{"compound": "CsK2Ag3Sb2", "space_group": "R-3m", "method": "DFT (PBEsol)", "remark": "without LO-TO splitting", "highest-frequency Γ mode without LO–TO splitting [1/cm]": 206}
{"compound": "V3C2N", "space_group": "Immm", "system": "ε_biax = +1.5% in the (001) plane, all other strains zero", "method": "HSE06 hybrid DFT", "remark": "without LO-TO splitting", "highest-frequency Γ mode without LO–TO splitting [1/cm]": 695}
{"compound": "CdKSbCl6", "space_group": "P312", "method": "optPBE-vdW", "remark": "without LO-TO splitting", "highest-frequency Γ mode without LO–TO splitting [1/cm]": 240}
{"compound": "GaInCdTe2S2", "space_group": "P1", "system": "with the lattice vectors of ZnInGaTe2S2", "method": "r2SCAN meta-GGA", "remark": "without LO-TO splitting", "highest-frequency Γ mode without LO–TO splitting [1/cm]": 340}
{"compound": "TlScLi2S2Se2", "space_group": "P1", "system": "uniaxial strain ε = -2.25% along [010]", "method": "r2SCAN meta-GGA", "remark": "without LO-TO splitting", "highest-frequency Γ mode without LO–TO splitting [1/cm]": 359}
{"compound": "titanium boride (Ti2B)", "space_group": "R-3m", "method": "DFT-LDA", "remark": "without LO-TO splitting", "highest-frequency Γ mode without LO–TO splitting [1/cm]": 562}
{"compound": "indium gallium aluminum phosphide (In2GaAlP4)", "space_group": "Cm", "method": "r2SCAN+D4", "remark": "without LO-TO splitting", "highest-frequency Γ mode without LO–TO splitting [1/cm]": 430}
{"compound": "francium scandium sulfide (FrScS2)", "space_group": "P6_3/mmc", "method": "SG4", "remark": "without LO-TO splitting", "highest-frequency Γ mode without LO–TO splitting [1/cm]": 353}
{"compound": "rutile SnO2", "system": "ε_biax = +1.5% in the (100) plane, all other strains zero", "method": "DFT (PBEsol)", "remark": "without LO-TO splitting", "highest-frequency Γ mode without LO–TO splitting [1/cm]": 698, "experimental value": "unstrained SnO2 (rutile, P42/mnm): highest zone-centre phonon 779.5 cm⁻¹ (powder, 80 K, Raman spectroscopy)"}
{"compound": "MgCd2ZnTe4", "space_group": "R3m", "method": "SevenNet-l3i5+D3(BJ) (machine-learned potential)", "remark": "without LO-TO splitting", "highest-frequency Γ mode without LO–TO splitting [1/cm]": 260}
{"compound": "lanthanum indium silicide (LaInSi2)", "space_group": "P-3m1", "system": "(11-20) in-plane biaxial strain of -3%", "method": "DFT (PBEsol)", "remark": "without LO-TO splitting", "highest-frequency Γ mode without LO–TO splitting [1/cm]": 339}
{"compound": "CdAu2SiSe2Te2", "space_group": "Fmm2", "method": "DFT (PBEsol)", "remark": "without LO-TO splitting", "highest-frequency Γ mode without LO–TO splitting [1/cm]": 349}
{"compound": "Ru4Sr2Ge2AsP", "space_group": "Amm2", "method": "r2SCAN meta-GGA", "remark": "without LO-TO splitting", "highest-frequency Γ mode without LO–TO splitting [1/cm]": 382}
{"compound": "yttrium indium copper oxide (Y2InCu3O6)", "space_group": "C2/m", "system": "at 8 GPa", "method": "DFT (PBEsol)", "remark": "without LO-TO splitting", "highest-frequency Γ mode without LO–TO splitting [1/cm]": 711}
{"compound": "Fe7Ni", "space_group": "R-3m", "method": "DFT (PBEsol)", "remark": "without LO-TO splitting", "highest-frequency Γ mode without LO–TO splitting [1/cm]": 288}
{"compound": "CoIrGeSi", "space_group": "Pmn2_1", "method": "PET-OMat-S (machine-learned potential)", "remark": "doubtful: it relaxed to a cell whose proportions differ from the given one's by over 8%; without LO-TO splitting", "highest-frequency Γ mode without LO–TO splitting [1/cm]": 432}
{"compound": "niobium molybdenum nitride (Nb2Mo3N5)", "space_group": "P-6m2", "method": "PET-MAD-S 1.6 (machine-learned potential)", "remark": "without LO-TO splitting", "highest-frequency Γ mode without LO–TO splitting [1/cm]": 716}
{"compound": "Ga3InP2Sb2", "space_group": "P3m1", "system": "(0001) in-plane biaxial strain of +1.5%", "method": "PET-OMat-S (machine-learned potential)", "remark": "without LO-TO splitting", "highest-frequency Γ mode without LO–TO splitting [1/cm]": 326}
{"compound": "In4SeS3", "space_group": "Cm", "system": "ε_biax = +1% in the (100) plane, all other strains zero", "method": "rVV10", "remark": "without LO-TO splitting", "highest-frequency Γ mode without LO–TO splitting [1/cm]": 278}
{"compound": "SnS", "space_group": "P63mc", "method": "rVV10", "remark": "without LO-TO splitting", "highest-frequency Γ mode without LO–TO splitting [1/cm]": 275}
{"compound": "HgB2C8N8", "space_group": "P-3m1", "method": "HSE06+D3(BJ)", "remark": "without LO-TO splitting", "highest-frequency Γ mode without LO–TO splitting [1/cm]": 2392}
{"compound": "Sn2Ge2SSe3", "space_group": "R3m", "method": "DFT (PBEsol)", "remark": "doubtful: it relaxed to a cell whose proportions differ from the given one's by over 8%; without LO-TO splitting", "highest-frequency Γ mode without LO–TO splitting [1/cm]": 217}
{"compound": "Mn2FeNi intermetallic", "space_group": "Pmm2", "system": "at 2 GPa", "method": "DFT-LDA", "remark": "without LO-TO splitting", "highest-frequency Γ mode without LO–TO splitting [1/cm]": 349}
{"compound": "LuHAt2", "space_group": "P6_3/mmc", "system": "at 4 GPa", "method": "PET-MAD-S 1.6+D3(BJ) (machine-learned potential)", "remark": "without LO-TO splitting", "highest-frequency Γ mode without LO–TO splitting [1/cm]": 986}